First-principles data

According to HSE06, Ga3AlAs2Sb2 (Pmm2) (-0.8% biaxial strain in the (100) plane) has a longest Al bond length in the first coordination shell of 2.617 Å and an ε_⊥ (normal to the (100) plane) of 0.440 %.
At the r²SCAN level, SrMg2P2O8 (P-3) (remark: without LO-TO splitting) shows a top zone-centre optical mode of 1185 cm-1.
According to DD-r2SCANH, Bi2OS2 (C2/m) has a calculated E_g (direct) of 2.359 eV. Experiment gives Bi2OS2 (P4/nmm) an optical gap of 0.99 eV (from a Tauc plot that assumes a direct transition, at an unstated temperature, by diffuse reflectance, on a powder).
According to vdW-DF-cx, Mg2ZnO3 (C2/m) (remark: doubtful: it includes the strain energy of another functional's geometry) has an E_f of -2.50 eV atom⁻¹.
According to r²SCAN, Ta3TiSi8 (C222) has a density of 7.875 g cm⁻³, an avg. NN distance r_NN of 2.535 Å, a lattice constant a of 8.354 Å, a b-axis length of 8.625 Å, a c-axis lattice parameter of 4.772 Å and an avg. distance from Ti to its 10 NNs of 2.681 Å.
According to r²SCAN, Hf2Zr2P (P-3m1) has a calculated energy band gap of 0.00 eV.
At the HSE06 level, NbW2C2 (R-3m) shows a density of states within about 0.2 eV of the Fermi energy of 0.314 states/eV per atom, a G_VRH of 164.0 GPa, a VRH Young's modulus of 424.1 GPa, a c11 of 610.3 GPa, a c12 of 194.8 GPa and a c13 of 222.1 GPa.
According to PBEsol, BaMgIn3 (I-4m2) (+1% biaxial strain in the (001) plane, other dimensions held) has a minimum optical phonon frequency ω_min at the Γ point (imaginary modes negative) of 43.84 cm-1.